LiNaBi2Se4 in P2/m, no. 10 by HSE06 → calculated minimum direct energy gap 1.735 eV
Rh2AgGe in Fm-3m, no. 225 by SCAN+rVV10 → electronic DOS in a window of about ±0.4 eV centered on the Fermi energy 0.485 states/eV per atom
CTe14 in R-3m, no. 166 by HSE06+BSE → median optical transition energy 2.807 eV
CFN in Imm2, no. 44, at p = 1 GPa by rVV10 → volume 14.1 Å³/atom
zircon GdVO4, +1.5% axial strain along [110] at fixed cross-section by r2SCAN → CBM effective mass 1.10 mₑ
Rb3ReH6 in Fm-3m, no. 225 by PET-OMat-S (machine-learned potential) → polycrystalline longitudinal sound velocity 3.038 km s⁻¹, aggregate shear-wave velocity VS 1.632 km s⁻¹, ΘD (elastic) 206.7 K
Ca2LuNi7P3 in I-4m2, no. 119 by MACE-MPA-0 (machine-learned potential) (remark: without LO-TO splitting) → highest-frequency Γ mode without LO–TO splitting 342 cm⁻¹
HfTiZr2Te8 in C2 by r²SCAN+D3(BJ) → ΔHf -0.98 eV/atom
Zn2Cd2S2SeTe in Aem2, no. 39 by LAK (remark: doubtful: it includes the strain energy of another functional's geometry) → ΔHf -0.82 eV/atom
Pt8SbP2 in C2/m, no. 12 by PET-OMat-S (machine-learned potential) → ΔHf -0.27 eV/atom
D019 MoIr3 by r²SCAN-L → volume 14.7 Å³/atom [expt.: volume = 14.29 Å³/atom (diffraction)]
Ge-IV by PBEsol → lowest Γ-point phonon frequency excluding acoustic modes (imaginary reported as negative) 72.11 cm⁻¹
KIF6 in R-3m, no. 166 by PET-MAD-S 1.6 (machine-learned potential) → ΔHf -1.99 eV/atom
SrBaZrVO6 in F-43m, no. 216 by LDA → electronic DOS in a window of about ±0.2 eV centered on the Fermi energy 0.364 states/eV per atom, near-EF spin polarization 66.49 %, maximum local spin moment 0.651 μB
Pd2Au8InSn in P-1, no. 2 by AM05 → electronic DOS in a window of about ±0.4 eV centered on the Fermi energy 0.316 states/eV per atom
TiSnPtTe6 in Cm, no. 8 by rev-vdW-DF2 → electronic DOS in a window of about ±0.2 eV centered on the Fermi energy 0.426 states/eV per atom
ZrMoCrN3 in Imm2, no. 44 by r2SCAN → electronic DOS in a window of about ±0.2 eV centered on the Fermi energy 0.573 states/eV per atom
C9H5N in P-1, no. 2, (010) biaxial strain, ε∥ = +3%, ε⊥ = 0 by rVV10 → orientationally averaged effective hole mass (harmonic average) 3.161 mₑ, ΔE vs. the undeformed cell 3.037 meV/atom, average of the two in-plane principal stresses (tension taken as positive) 1.223 GPa
AuCu3-type PuAl3, biaxially strained by +1.5% in the (001) plane by WC → electronic DOS in a window of about ±0.4 eV centered on the Fermi energy 1.085 states/eV per atom, maximum local spin moment 4.955 μB
Sr2Zn3Ga4Si in P-4m2, no. 115, (001) biaxial strain, ε∥ = +1.6%, ε⊥ = 0 by r2SCAN → ⟨dNN⟩ 2.731 Å, minimum first-shell distance around Ga 2.544 Å, longest Ga–X distance (X = first-shell neighbor) 2.614 Å
Fe5In in Cmmm, no. 65 by mBEEF → net spin moment 2.25 Bohr magnetons per atom
NiPd3 in Cmmm, no. 65 by PBEsol → volume 13.7 Å³/atom
Cd5Zn3Se6Te2 in R3m by r2SCAN → calculated minimum direct energy gap 0.219 eV
Cu3AsS4 in Pmm2 by LDA → calculated band-gap energy 0.00 eV [expt.: Cu3AsS4 (phase not stated): band gap = 1.24 eV (298 K)]